Mo2SeTe3 in Pm; PET-OMAD-S (machine-learned potential) (remark: doubtful: it includes the strain energy of another functional's geometry); formation energy from the elements -0.32 eV atom⁻¹
AuBr in P42/ncm; PBE+D3(BJ); formation energy from the elements -0.18 eV atom⁻¹; vs experimental value: formation enthalpy = -14 kJ/mol (powder, 298.15 K, evaluated thermochemical table)